DFT results

compound & space group & system & functional & result & experiment \\
\hline
arsenious oxide & No. 135 & - & PBE & calculated E$_{g}$ 1.60 eV & As2O3 (monoclinic, P21/c): band gap 4.0 eV \\
NaV$_{2}$Se$_{4}$ & No. 11 & - & r²SCAN & density 4.53 g/cc; decomposition energy ΔE$_{d}$ (compound minus competing phases) 11 meV/atom; E$_{coh}$ per atom 3.96 eV atom⁻¹; D(E$_{F}$) 0.08 per eV per atom & - \\
RbSb2F7 & C2/m & - & r²SCAN & total magnetic moment per atom 0.00 Bohr magnetons per atom & - \\
Sb$_{6}$O$_{13}$ & No. 5 & - & r2SCAN+D3 & total magnetic moment per atom 0.00 Bohr magnetons per atom & - \\
InCr$_{2}$O$_{4}$ & No. 227 & - & r²SCAN & total magnetic moment per atom 0.95 Bohr magnetons per atom & - \\
Ag$_{2}$Ga$_{3}$Cl$_{13}$ & No. 1 & - & r2SCAN+rVV10 & density 2.99 g/cc; decomposition energy ΔE$_{d}$ (compound minus competing phases) 42 meV/atom; E$_{coh}$ per atom 2.88 eV atom⁻¹ & - \\
KFeBO$_{4}$ & No. 5 & - & r2SCAN+U & formation enthalpy -1.97 eV atom⁻¹ & - \\
Na2HgIn & F-43m & - & r²SCAN & shear modulus 14 GPa; tensile modulus 35 GPa & - \\
Lu4B2O9 & P21/c & - & PBEsol ΔSCF, scaled to measurement & position of the lowest-energy 4f-5d absorption band of trivalent cerium 3.06 eV; E$_{em}$(Ce³⁺, 5d → 4f) 2.88 eV & - \\
Cs$_{2}$NaIrF$_{6}$ & No. 164 & - & r2SCAN+rVV10 & density 5.41 g/cc; decomposition energy ΔE$_{d}$ (compound minus competing phases) 58 meV/atom; E$_{coh}$ per atom 4.09 eV atom⁻¹ & - \\
TaVCo2As2 & Pmn21 & - & r²SCAN & largest atom-resolved magnetic moment 1.57 μ_B; saturation magnetization 0.00 T; magnitude of the spin polarisation P at the Fermi energy 0.0 %; energy of the lowest non-ferromagnetic order relative to the ferromagnetic state -12.5 meV per magnetic atom & - \\
Ir$_{2}$Zn$_{2}$In & No. 164 & - & r²SCAN & density 12.23 g/cc; E$_{coh}$ per atom 3.97 eV atom⁻¹; D(E$_{F}$) 0.34 per eV per atom & - \\
Li9Cr3N8 & Pmm2 & - & r²SCAN & density 2.82 g/cc; decomposition energy ΔE$_{d}$ (compound minus competing phases) 51 meV/atom; E$_{coh}$ per atom 3.88 eV atom⁻¹ & - \\
FeRuTe4 & P2_1/c, no. 14 & - & r²SCAN & atomic volume 21.5 Å3/atom & - \\
Co$_{5}$O$_{8}$ & No. 216 & - & r2SCAN+rVV10 & formation enthalpy -1.26 eV atom⁻¹ & - \\
NaAcS2 & R-3m & - & HSE06 & calculated E$_{g}$ 3.69 eV & - \\
Mn$_{2}$VO$_{6}$ & No. 136 & - & r2SCAN+U & largest atom-resolved magnetic moment 2.72 μ_B; saturation magnetization 0.95 T; energy of the lowest non-ferromagnetic order relative to the ferromagnetic state 15.6 meV per magnetic atom & - \\
LiHgInPb & No. 10 & - & r²SCAN & density 8.97 g/cc; decomposition energy ΔE$_{d}$ (compound minus competing phases) 77 meV/atom; E$_{coh}$ per atom 1.94 eV atom⁻¹; D(E$_{F}$) 0.35 per eV per atom & - \\
CsBa$_{2}$I$_{5}$ & No. 63 & - & PBE & density 3.27 g/cc; decomposition energy ΔE$_{d}$ (compound minus competing phases) 31 meV/atom; E$_{coh}$ per atom 3.11 eV atom⁻¹ & CsBa2I5 (P21/c): density 4.8 g/cm³ \\
RbAu$_{2}$Br$_{7}$ & No. 15 & - & r2SCAN+rVV10 & formation enthalpy -0.55 eV atom⁻¹ & - \\
rubidium chlorate & No. 160 & - & r2SCAN0 & total magnetic moment per atom 0.00 Bohr magnetons per atom & - \\
LaAu$_{2}$Sb & No. 166 & no spin & r²SCAN & shear modulus 17 GPa; tensile modulus 47 GPa & - \\
elpasolite Rb$_{2}$KCuF$_{6}$ & - & - & r²SCAN & calculated minimum direct energy gap 2.34 eV & - \\
azane phase I & - & - & r²SCAN & formation enthalpy -0.34 eV atom⁻¹ & - \\